tetragonal AgCaN [P4_2/mmc] by r2SCANh -> theoretical E_gap 1.16 eV
trigonal Cd2Se3Zn [P3m1], -3% [0001] uniaxial strain by RS-DDH -> theoretical E_gap 1.68 eV [experimental value: unstrained Cd2Se3Zn (alloy, P63mc): band gap = 1.99 eV (295 K, photoluminescence)]
orthorhombic O6PbSrTi2 [Pmm2] by r2SCAN -> theoretical E_gap 2.49 eV [experimental value: Pb0.5Sr0.5TiO3 (alloy): optical gap = 3.55 eV (film)]
tetragonal Al4As3GaP2 [I-4m2] by HISS -> theoretical E_gap 2.45 eV
trigonal As3B3GaSb [P3m1] by HSE06 -> theoretical E_gap 0.56 eV
tetragonal Na2O [P4_2/mnm] by r2SCAN -> theoretical E_gap 1.56 eV
rhombohedral LuN3W [R3c] by DD-r2SCANH -> theoretical E_gap 2.43 eV
monoclinic Au4V [C2/m] by HSEsol -> theoretical E_gap 0.00 eV
rhombohedral AgCNS [R3m] by LDA -> theoretical E_gap 2.00 eV [experimental value: AgCNS (C2/c): band gap = 3.4 eV (powder, nanostructure, diffuse reflectance)]
rhombohedral Cl3Si [R-3] by HISS -> theoretical E_gap 6.99 eV
orthorhombic CuInTe2 [Pmn2_1] by PBE0-1/3 -> theoretical E_gap 1.42 eV [experimental value: CuInTe2 (chalcopyrite, I-42d): band gap = 0.96 eV (300 K)]
triclinic Ge3O2Se4 [P1], (010) in-plane biaxial strain of +1.2% by AM05 -> theoretical E_gap 1.26 eV
monoclinic AtBrHf2N2 [C2/c] by LAK -> theoretical E_gap 2.54 eV
monoclinic AsCaZn [C2/m] by HSE06 -> theoretical E_gap 0.84 eV
orthorhombic HfPd [Cmcm] by r2SCAN+rVV10 -> theoretical E_gap 0.00 eV
monoclinic BeCuGaSe3 [Cm] by PBE0 -> theoretical E_gap 2.47 eV
monoclinic O3Sc2 [C2/m] by HSE06 -> theoretical E_gap 5.59 eV [experimental value: O3Sc2 (Ia-3): band gap = 6.3 eV]
monoclinic Ba3In2P4 [C2/c] by DD-r2SCANH -> theoretical E_gap 2.06 eV
cubic CoCrTa2 [Fm-3m] by GAM -> theoretical E_gap 0.00 eV
In4GaPAs4 [R3m], +1.5% biaxial strain in the (0001) plane by HISS -> theoretical E_gap 0.85 eV
Au4Pd3 [I4/mmm], on the lattice of Au4Cu3 by HSE06 -> theoretical E_gap 0.00 eV
tetragonal O9Pb3SnTi2 [P4mm] by r2SCAN -> theoretical E_gap 1.94 eV
NiAs-type BaO [P6_3/mmc], -1.2% [1-100] uniaxial strain by HSE06 -> theoretical E_gap 3.81 eV [experimental value: unstrained BaO (NaCl structure, Fm-3m): band gap = 3.98 eV (2 K, direct, at X)]
cubic HfIrLiSi [F-43m] by r2SCAN -> theoretical E_gap 2.01 eV
trigonal AlGa3In2Sb6 [P3m1] by HSE06 -> theoretical E_gap 0.37 eV
Pb3SnO [Pm-3m], on the lattice of Ca3SnO by PBEsol -> theoretical E_gap 0.00 eV
orthorhombic Rh2TaW3 [Cmmm] by HISS -> theoretical E_gap 0.00 eV
tetragonal Al6CoCu2Ir2Ni [I4mm] by LDA -> theoretical E_gap 0.00 eV
cubic AgCs2F6Tl [Fm-3m] by r2SCAN+SOC -> theoretical E_gap 1.14 eV
β-BeO, (110) in-plane biaxial strain of +1.5% by HSE06 -> theoretical E_gap 8.87 eV [experimental value: unstrained BeO (P63mc): band gap = 10.4 eV]
monoclinic BiClS2Sr [C2/m] by HSE06 -> theoretical E_gap 2.63 eV
Ti3AlC [Pm-3m], +2.25% uniaxial strain along [110] by HSE06 -> theoretical E_gap 0.00 eV